At the PET-OMAD-S (machine-learned potential) level, hexagonal indium(III) nitride (InN) in P-6m2, No. 187 shows a volume of 13 Å³ per atom. When InN (P63mc) is measured, the volume is 15.39 Å³/atom (diffraction). According to WC, CuNiBi2In8 in I4/mmm has a volume of 26 Å³ per atom. At the r2SCAN level, monoclinic Cd3GaIn2P3Se3 in Cm, No. 8 shows a volume of 26 Å³ per atom. At the PET-OMat-S (machine-learned potential) level, tetragonal Mn2Mo in I4/mmm, No. 139 shows a volume of 13 Å³ per atom. According to HSEsol+SOC, Mo3Ru in Pm-3n has a volume of 15 Å³ per atom. At the r2SCAN level, rhombohedral N3WY in R3c, No. 161 ([11-20] axis strained uniaxially by -1%) shows a volume of 12 Å³ per atom. At the PBEsol level, orthorhombic Co6Sc3TiZr2 in Cmmm, No. 65 (+1.2% isotropic strain within the (001) plane) shows a volume of 15 Å³ per atom. According to rVV10, trigonal Mo3S4Te4Ti in P3m1, No. 156 ([11-20] axis strained uniaxially by +1%) has a volume of 23 Å³ per atom. According to r2SCAN, rhombohedral Hg3Se2Sn2Te3 in R3m, No. 160 has a volume of 28 Å³ per atom. At the PBEsol level, cubic CaIn2Mg in Fm-3m, No. 225 shows a volume of 25 Å³ per atom. At the r2SCAN+SOC level, tetragonal CSc2ZnZr in P4/mmm, No. 123 shows a volume of 18 Å³ per atom. According to GFN1-xTB (tight binding), monoclinic AlAs3Ga3N in Pm, No. 6 has a volume of 20 Å³ per atom. According to PET-OMat-S (machine-learned potential), orthorhombic MoSi6Ta2 in C222, No. 21 has a volume of 14 Å³ per atom. According to HSE06, tetragonal BeCdO4Zn2 in I-42m, No. 121 has a volume of 11 Å³ per atom. At the MS-B86bl level, orthorhombic hafnium zirconate (HfZrO4) in Cmmm, No. 65 shows a volume of 13 Å³ per atom. According to optPBE-vdW, monoclinic Cu2Ga2SSe3 in C2, No. 5 has a volume of 22 Å³ per atom.